Simulation summary

Crystal, Space group, System, Theory, Remark, Result, experiment
Sn3Si7, R3m, -1.6% biaxial strain in the (0001) plane, LDA, -, strain-induced change in total energy 6.689 meV/atom; mean biaxial stress (tension positive) -2.955 GPa, -
inverse perovskite Ti₃AlN, -, -1.5% axial strain in the [110] direction, MACE-MPA-0+D3(BJ) (machine-learned potential), -, lowest ω_opt(Γ) (< 0 if imaginary) 206.7 1/cm, -
Sb₂Se₂Te, "R3m, No. 160", +3% equibiaxial strain in (0001), PBE+D3(BJ), -, lattice parameter a 4.230 Å; length of lattice vector c 27.67 Å; ρ 6.146 g/cm³; avg. NN distance rNN 2.936 Å; minimum first-shell coordination distance d_min of Sb 2.855 Å; largest Sb–ligand distance in the first coordination shell 3.034 Å, "unstrained Sb2Se2Te (R3m): a = 4.112, c = 29.495 Å (diffraction)"
SmLa₂Ni₂Sb₇, "Cmmm, No. 65", -, PBE, -, heat of formation -0.58 eV/atom, -
Li₂NiCuO₄, "I4̄m2, No. 119", -, PBEsol, -, "ρ 5.056 g/cm³; avg. NN distance rNN 1.916 Å; lattice parameter a 3.989 Å; length of lattice vector c 8.262 Å; ⟨dNN⟩ (Ni site, 6-fold coordination) 1.954 Å", -
Mn₂Nb₂VO₈, "C2/c, No. 15", -, PBE+U, -, atomic volume 12.2 Å^3/atom, -
tetragonal hafnium(II) hydride, -, -, LDA, -, Debye temperature derived from elastic moduli 289.2 K, -
Ti₄Ir₇Co, "C2/m, No. 12", at a pressure of 5 GPa, PBEsol, -, calculated electronic band gap 0.00 eV, -
ZrPdSn, F-43m, +1.5% biaxial strain in the (111) plane, PBE, without LO-TO splitting, top zone-centre optical mode 188 1/cm, -
SiO2, P6222, +1% biaxial strain in the (0001) plane, non-SCC DFTB (tight binding), -, atomic volume 13.1 Å^3/atom, unstrained SiO2 (P6222): volume = 13.23 Å³/atom (diffraction)
Re2Ag, Cmmm, -, PBEsol, -, "near-Fermi-level density of states (DOS, window half-width ≈ 0.2 eV) 0.892 states/eV per atom", -
PdNi₂Si₃, "P4mm, No. 99", -, SevenNet-l3i5 (machine-learned potential), -, heat of formation -0.45 eV/atom, -
NaLaPb₂O₆, "P4/mmm, No. 123", -, PBEsol, -, bulk modulus 119 GPa, -
beta-gallium(II) selenide, "P6₃/mmc, No. 194", initial symmetry P63/mmc, LDA, doubtful: it includes the strain energy of another functional's geometry, energy per atom referenced to the P6̄m2 structure 0.40 meV/atom, -
SrMgHfTiO₆, "F4̄3m, No. 216", at a pressure of 8 GPa, PBEsol, -, calculated electronic band gap 1.79 eV, -
ScAl2, Fd-3m, on the lattice of ErAl2, PBEsol, -, "avg. NN distance rNN 2.913 Å; ⟨dNN⟩ (Sc site, 16-fold coordination) 3.266 Å", -
InAlBi₂, "Pmm2, No. 25", with the lattice vectors of InAlSb₂, PBEsol, -, "near-Fermi-level density of states (DOS, window half-width ≈ 0.2 eV) 0.422 states/eV per atom; mean carrier speed at the Fermi energy 9.663 10⁵ m/s", -
Al₃AsSb₂, "Imm2, No. 44", -, PBE, without LO-TO splitting, top zone-centre optical mode 335 1/cm, -
titania (TiO₂), "P6₂22, No. 180", -, PBE, -, low-frequency dielectric constant 8.5, TiO2 (phase not stated): static permittivity = 100 (same at 1 MHz)
Pb₂ScTaS₆, "C2/m, No. 12", -0.5% axial strain in the [100] direction, PBE, -, atomic volume 23.1 Å^3/atom, -
yttrium oxide chloride (YOCl), -, 2D sheet, HSE06@PBE, -, calculated electronic band gap 6.71 eV, -
Cs₂Pb₂Cl₃Br₃, "Cm, No. 8", +0.8% equibiaxial strain in (100), HSE06@PBE, -, calculated smallest direct gap 2.249 eV, "unstrained CsPbBr1.5Cl1.5 (alloy, Pnma): band gap = 2.72 eV"
FeOCl-type titanium nitride bromide, -, -1.5% equibiaxial strain in (001), PBE+D3(BJ), without LO-TO splitting, top zone-centre optical mode 681 1/cm, -
W₂Mo₃, "Fmmm, No. 69", -, PBEsol, -, "near-Fermi-level density of states (DOS, window half-width ≈ 0.2 eV) 0.543 states/eV per atom", -
Li₂ZrTeO₆, "R3, No. 146", +1.6% equibiaxial strain in (0001), PBE, doubtful, direction-averaged hole mass mh (harmonic mean) 2.249 m_0, -
RhRu2Al6, C2/m, at 15 GPa, TPSS, doubtful, "near-Fermi-level density of states (DOS, window half-width ≈ 0.2 eV) 0.306 states/eV per atom", -
ZrWMoC₂, "R3m, No. 160", -, PBE, -, atomic volume 13.0 Å^3/atom, -
ZrSSe, -, "2D sheet, ε_biax = +1% in plane", PBEsol, -, calculated smallest direct gap 1.208 eV, -
CdZn₃SSe₃, "R3m, No. 160", -2% axial strain in the [11̄00] direction, SevenNet-l3i5 (machine-learned potential), -, strain-induced change in total energy 1.623 meV/atom; uniaxial normal stress (compression negative) -1.060 GPa, -
CoNi2Mn, P2/m, -, SevenNet-l3i5 (machine-learned potential), -, VRH shear modulus G 87.14 GPa; Hill-averaged Young's modulus 219.1 GPa; Poisson's ratio (Hill) 0.257; polycrystalline longitudinal elastic wave velocity vl 5.541 km s⁻¹; transverse elastic wave velocity in the polycrystal 3.169 km s⁻¹; Debye temperature derived from elastic moduli 470.4 K, -
AgO₄I, "I4̄2m, No. 121", +2.4% biaxial (001) strain at constant perpendicular cell length, r2SCAN, -, calculated smallest direct gap 0.986 eV, -
Pd₃Nb₂Se₈, "Pbam, No. 55", -, r2SCAN, -, atomic volume 23.4 Å^3/atom, -